With r2SCAN+D4, we obtain for VO(OH) (Pmn2_1, No. 31) an enthalpy of formation of -2.1 eV/atom.

Calculations on CsPdTe2 (C2/m, No. 12) (temperature: 300) with Boltzmann equation in PET-MAD, on a structure that the potential relaxed and DFT didn't yield a MLIP-BTE ⟨κ_lat⟩ at 300 K of 0.27 W/m·K, a phonon thermal conductivity in the direction of highest conductivity at 300 K from Boltzmann transport calculations with an ML potential of 0.37 W/m·K, a LTC in the most thermally resistive direction at 300 K from the phonon Boltzmann equation with MLIP force constants of 0.16 W/m·K, a max/min LTC anisotropy at 300 K (MLIP-BTE) of 2.31, an average isotopically pure lattice thermal conductivity at 300 K (BTE, machine-learning potential) of 0.27 W/m·K and an avg. phonon linewidth/frequency (300 K, BTE, ML potential) of 6.9 %.

Calculations on ScOF (Imma, No. 74) with r2SCAN meta-GGA yield a static dielectric constant of 10.

Calculations on Mg2RhAl (F-43m, No. 216) with DFT (PBEsol) yield an enthalpy of formation of -0.4 eV/atom.

With r2SCAN meta-GGA, we obtain for MgRh2Si2 (I4/mmm, No. 139) an enthalpy of formation of -0.8 eV/atom.

With HSE06 hybrid DFT, we obtain for Na4O(O2) (C2/m, No. 12) a calculated bandgap energy of 3.8 eV.

With r2SCAN+rVV10, we obtain for PbI2 (P2_1/c, No. 14) (remark: without LO-TO splitting) a highest optical phonon frequency at Γ of 105 cm-1. In the lab, PbI2 (P-3m1) shows a highest zone-centre phonon of 93.97 cm⁻¹ (film, Raman spectroscopy).

Calculations on LiBH3 (C2/c) with HSE06 hybrid DFT yield a calculated direct band gap of 6.24 eV.

With r2SCAN meta-GGA, we obtain for BaCrSe2 (Cmcm) a calculated bandgap energy of 1.4 eV.

Calculations on BiAsO4 (P2_1/m, No. 11) with r2SCAN+D4 yield a calculated direct band gap of 4.24 eV.

With DFT (PBEsol), we obtain for AcAlSi2 (P-3m1, No. 164) a smallest principal value of the phonon-limited resistivity tensor at 300 K of 18.30 micro-ohm cm, an electrical resistivity anisotropy ratio (max/min) of 8.51, a ρ_ph(77 K) from Ziman's resistivity formula of 3.18 micro-ohm cm, a phonon-limited TCR at 300 K of 0.39 % per K, a Drude transport lifetime τ_tr at T = 300 K of 12.6 fs and a Drude plasma frequency ω_p from PBEsol of 3.87 eV.

Calculations on Li3Lu2Te4 (R-3m, No. 166) (wavelength: 633, thickness: 10) with r2SCAN meta-GGA yield a ΔR between polarizations at 633 nm of 11 points.

With r2SCAN, from the optical spectrum, we obtain for AcAu2In (Fm-3m, No. 225) a plasma frequency of the conduction electrons of 6.01 eV.

Calculations on half-Heusler MgNiSb with DFT (PBEsol) yield a mass density of 6.27 g/cc and an electronic DOS g(E_F) of 0.48 per eV per atom.

With HSE06 hybrid DFT, we obtain for Tl2Sb2TeSe3 (R3m, No. 160) a calculated bandgap energy of 0.4 eV.

Calculations on ThRu2Sn2 (I4/mmm, No. 139) with r2SCAN meta-GGA yield an atomic volume of 22 Å³ per atom.